Computed values

Q: What does mTASK give for NbLi$_3$S$_3$Se (R3m, #160) (remark: doubtful)?
A: The m$_h$* (harmonic average over directions) is 2.546 mₑ.

Q: What does GGA-PBEsol give for CuSrSBr (P4/nmm, #129) (remark: without LO-TO splitting)?
A: The highest-frequency Γ mode without LO–TO splitting is 184 cm-1.

Q: What does GGA-PBEsol give for InBi (indium monobismuthide) (P4/nmm, #129) (remark: doubtful: it relaxed to a cell whose proportions differ from the given one's by over 8%)?
A: The mean atomic volume is 29.3 Å³/atom.
Measurements on it find a volume of 29.88 Å³/atom (diffraction).

Q: What does TM give for Ir4N (Pm-3m)?
A: The formation enthalpy is 0.83 eV per atom.

Task: estimate the r2SCAN+rVV10 result for C$_4$H$_{12}$Cl$_2$CoN$_{20}$ (P4nc, #104) (at 16 GPa).
Answer: max. atomic spin moment m$_s$ 0.852 μB

Task: estimate the GGA-PBEsol result for Co$_6$TiSi$_5$ (Cmmm, #65) (at 1.5 GPa).
Answer: unit cell dimension a 3.995 Å, b 12.08 Å, unit-cell edge length c 5.296 Å, density 7.041 g cm⁻³, ⟨d$_{NN}$⟩ 2.357 Å and shortest center-to-vertex distance in the Ti coordination polyhedron 2.431 Å

Q: What does GGA-PBEsol give for GaW$_2$C (P6$_3$/mmc, #194)?
A: The c$_{33}$ is 340.3 GPa, the c$_{44}$ is 145.7 GPa, the Poisson's ratio (Voigt–Reuss–Hill average) is 0.303, the longitudinal wave speed c$_L$ in a polycrystal is 5.004 km/s, the aggregate shear-wave velocity V$_S$ is 2.662 km/s and the θ$_D$^el is 376.0 K.

Q: What does HSE give for tetragonal CuSrO$_2$ (at 8 GPa)?
A: The computed energy band gap is 0.00 eV.
Experiment gives CuSrO2 (phase not stated) at ambient pressure an optical gap of 1.8 eV.

Task: estimate the GGA-PBEsol result for Zn$_2$Ba$_2$AsSbF$_2$ (P4mm, #99).
Answer: c$_{44}$ 23.87 GPa, Poisson's ratio (Voigt–Reuss–Hill average) 0.294, longitudinal wave speed c$_L$ in a polycrystal 3.729 km/s, aggregate shear-wave velocity V$_S$ 2.013 km/s and θ$_D$^el 238.8 K

Task: estimate the r2SCAN+rVV10 result for C$_6$H$_3$Cl$_3$ (C2/c, #15) (at 2 GPa).
Answer: m$_h$* (harmonic average over directions) 1.490 mₑ

Task: estimate the HSE result for CaTiP2O8 (C2/m).
Answer: computed lowest direct bandgap 4.084 eV and median energy of optical excitations 11.60 eV

Task: estimate the r²SCAN result for V$_2$Ti$_2$C$_3$ (C2/m, #12) (-0.75% biaxial strain in the (001) plane).
Answer: density of states within about 0.2 eV of the Fermi energy 0.390 states/eV per atom, energy relative to the unstrained structure 1.935 meV atom⁻¹ and average in-plane stress (tensile positive) -3.669 GPa

Task: estimate the GGA-PBEsol result for W2Nb (Cmcm).
Answer: density of states within about 0.2 eV of the Fermi energy 0.413 states/eV per atom

Task: estimate the optPBE-vdW result for Pt$_2$CoGe$_4$ (C2/m, #12) (remark: doubtful: it includes the strain energy of another functional's geometry).
Answer: formation enthalpy -0.28 eV per atom

Q: What does r²SCAN give for trigonal RbCuInF6 (P312)?
A: The net magnetization is 0.11 μ_B/atom.

Task: estimate the HSE result for ordered CdS$_{0.25}$Se$_{0.5}$Te$_{0.25}$ (P$\bar{4}$m2, #115) (+1% uniaxial strain along [001]).
Answer: unit cell dimension a 4.368 Å, unit-cell edge length c 12.42 Å, density 5.377 g cm⁻³, ⟨d$_{NN}$⟩ 2.654 Å, shortest center-to-vertex distance in the Cd coordination polyhedron 2.584 Å and distance from cadmium to the furthest atom in its first coordination sphere 2.806 Å

Q: What does HSE06+D3(BJ) give for C8H6Te2 (P21/c)?
A: The computed energy band gap is 2.60 eV.

Q: What does GGA-PBEsol give for Ni$_5$Si (C2/m, #12)?
A: The density of states within about 0.2 eV of the Fermi energy is 1.281 states/eV per atom, the spin polarization near E$_F$ is -10.68 % and the max. atomic spin moment m$_s$ is 0.086 μB.

Task: estimate the vdW-DF-cx result for SbIn$_3$S$_6$ (P2$_1$/m, #11) (remark: doubtful: it includes the strain energy of another functional's geometry).
Answer: formation enthalpy -0.64 eV per atom

Q: What does rVV10 give for C$_6$H$_{10}$Se$_6$ (C2, #5) (at 6 GPa)?
A: The mean atomic volume is 11.6 Å³/atom.

Task: estimate the SCAN result for Si$_3$Ge$_4$ (C2/m, #12) (at 1 GPa).
Answer: computed lowest direct bandgap 1.190 eV

Task: estimate the PET-OMat-S (machine-learned potential) result for SrP$_3$ (C2/m, #12) (at 3 GPa).
Answer: mean atomic volume 21.0 Å³/atom

Task: estimate the M06-SX result for CaWO4 (R-3m).
Answer: computed energy band gap 3.64 eV

Task: estimate the HLE16 result for Ni$_2$ZnBr$_6$ (P$\bar{3}$1m, #162) (on the lattice of CdNi2Br6).
Answer: electron effective mass m* 2.10 mₑ

Q: What does GGA-PBEsol give for rutile-type copper difluoride (P4$_2$/mnm, #136)?
A: The density is 5.019 g cm⁻³, the unit cell dimension a is 4.644 Å, the unit-cell edge length c is 3.115 Å and the Cu-site bond length averaged over the 6 nearest neighbours is 2.017 Å.
Experimentally, CuF2 (P21/c) has a density of 4.85 g/cm³.

Q: What does r2SCAN+D3(BJ) give for V$_3$Te$_2$Se$_4$ (Cm, #8)?
A: The density of states within about 0.2 eV of the Fermi energy is 0.486 states/eV per atom.

Task: estimate the LDA result for K4Cd4As2BiSb (I4mm) (remark: doubtful: it includes the strain energy of another functional's geometry).
Answer: formation enthalpy -0.39 eV per atom

Task: estimate the MACE-MPA-0+D3(BJ) (machine-learned potential) result for CaZrSiGeO7 (P1).
Answer: formation enthalpy -2.98 eV per atom

Q: What does GGA-PBEsol give for TaCr$_8$ (I4/mmm, #139)?
A: The density of states within about 0.2 eV of the Fermi energy is 0.634 states/eV per atom.

Q: What does PET-MAD-S 1.6+D3(BJ) (machine-learned potential) give for V$_2$MgO$_2$F$_8$ (C2/m, #12) (at 1 GPa)?
A: The mean atomic volume is 13.4 Å³/atom.

Task: estimate the HSE result for CoPt$_7$ (Fm$\bar{3}$m, #225) (on the lattice of Ru7Co).
Answer: net magnetization 0.58 μ_B/atom

Task: estimate the HSE result for CaCo2P2 (I4/mmm).
Answer: net magnetization 0.33 μ_B/atom